Computed values

Within PET-MAD-S 1.6 (machine-learned potential), Ba2TiSnO6 (P4/mmm) (+3% uniaxial strain along [001]) is found to have a cell volume per atom of 13.6 Å^3/atom.
AgAl (P-6m2) (+1.6% biaxial strain in the (0001) plane) was studied in DFT (LDA), where its cell volume per atom equals 16.0 Å^3/atom. In experiments on unstrained AgAl (R-3m), the volume is 17.18 Å³/atom (diffraction).
Within revTPSS, Ta2VC3 (I4/mmm) is found to have a cell volume per atom of 10.5 Å^3/atom.
Within DFT-PBEsol, MgPb (R-3m) is found to have a cell volume per atom of 25.6 Å^3/atom.
In2GaAlN4 (I-4) was studied in DFT (r2SCAN), where its cell volume per atom equals 13.0 Å^3/atom.
YScTa2O8 (P2) (+2% uniaxial strain along [010]) was studied in MACE-MPA-0 (machine-learned potential), where its cell volume per atom equals 12.7 Å^3/atom.
Within GFN1-xTB (tight binding), Ge6Si5C (P3m1) is found to have a cell volume per atom of 21.2 Å^3/atom.
InGaSeTe (Cm) was studied in DFT-PBEsol, where its cell volume per atom equals 24.5 Å^3/atom.
Within DFT-PBEsol, In5N2As3 (C2) (-1.5% biaxial strain in the (001) plane) is found to have a cell volume per atom of 21.8 Å^3/atom.
ScPb2NbO6 (Pmm2) was studied in MACE-MPA-0+D3(BJ) (machine-learned potential), where its cell volume per atom equals 14.1 Å^3/atom.
2H-LiNbS2 (P63/mmc) was studied in DFT-PBEsol, where its cell volume per atom equals 15.4 Å^3/atom. When it is measured, the volume is 15.49 Å³/atom (diffraction).
Ge3Si5 (Amm2) was studied in MACE-MPA-0 (machine-learned potential), where its cell volume per atom equals 21.4 Å^3/atom.
Within DFT-PBEsol, CaF2-type CoSi2 (-0.8% biaxial strain in the (001) plane) is found to have a cell volume per atom of 12.4 Å^3/atom. Measurements on unstrained CoSi2 (Fm-3m) find a volume of 12.87 Å³/atom (diffraction).
Within DFT-PBE, HfZrO4 (Pc) (+1% uniaxial strain along [010]) is found to have a cell volume per atom of 11.5 Å^3/atom.
Hg2Al3InSe8 (C2) was studied in DFT-PBEsol, where its cell volume per atom equals 25.9 Å^3/atom.
Within PET-OMat-S (machine-learned potential), Heusler MnPd2Sb is found to have a cell volume per atom of 16.9 Å^3/atom. In experiments on it, the volume is 16.57 Å³/atom (diffraction).
Within DFT-PBEsol, YSc2Al2N5 (Immm) is found to have a cell volume per atom of 10.9 Å^3/atom.
Within PET-OMat-S (machine-learned potential), MgFeO2 (R-3m) is found to have a cell volume per atom of 10.1 Å^3/atom.
Within PET-OMat-S (machine-learned potential), Ge (I4/mmm) (started as I4/mmm) is found to have a cell volume per atom of 19.5 Å^3/atom. Measurements on Ge (Fd-3m) find a volume of 22.64 Å³/atom (298 K, diffraction).
Within DFT-PBEsol, GaAlO3 (R3m) (-0.8% biaxial strain in the (11-20) plane) is found to have a cell volume per atom of 9.5 Å^3/atom.
Bi3Se4Br (C2/m) (-0.8% uniaxial strain along [010]) was studied in GFN1-xTB (tight binding), where its cell volume per atom equals 25.1 Å^3/atom.
Within EAM (force field), TaAg3 (Pm-3m) (+3% uniaxial strain along [111]) is found to have a cell volume per atom of 17.4 Å^3/atom.
Within DFT-PBE, Pb2HfTaO6 (P4/mmm) is found to have a cell volume per atom of 13.8 Å^3/atom.
Ru4GeSi3 (R3) (+0.75% uniaxial strain along [0001]) was studied in DFT-PBE, where its cell volume per atom equals 13.7 Å^3/atom.
Within r2SCAN+rVV10, Li2CaGeO4 (I-42m) is found to have a cell volume per atom of 10.8 Å^3/atom. As measured, Li2CaGeO4 (I-42m) has a volume of 10.89 Å³/atom (diffraction).
ilmenite CdSnO3 (at 3 GPa) was studied in PET-OMat-S+D3(BJ) (machine-learned potential), where its cell volume per atom equals 13.0 Å^3/atom.
CoNiAu2Sn4 (P2/m) (+1% biaxial strain in the (100) plane) was studied in PET-OMat-S (machine-learned potential), where its cell volume per atom equals 20.2 Å^3/atom.
Within optB88-vdW, cubic CaZrO3 (Pm-3m) (at 1.5 GPa) is found to have a cell volume per atom of 13.9 Å^3/atom. In experiments on CaZrO3 (Pm-3m) at ambient pressure, the volume is 12.99 Å³/atom (diffraction).
Within DFT-PBE, Pb2SnTiO6 (Pm) is found to have a cell volume per atom of 13.8 Å^3/atom.
Within DFT-PBEsol, Ba3HfTi2O9 (P4mm) is found to have a cell volume per atom of 13.3 Å^3/atom.
Within DFT-PBEsol, LaYIn2O6 (P3m1) (at 3 GPa) is found to have a cell volume per atom of 13.1 Å^3/atom.
K2TaNbO6 (P4/mmm) was studied in r2SCAN+rVV10, where its cell volume per atom equals 12.8 Å^3/atom.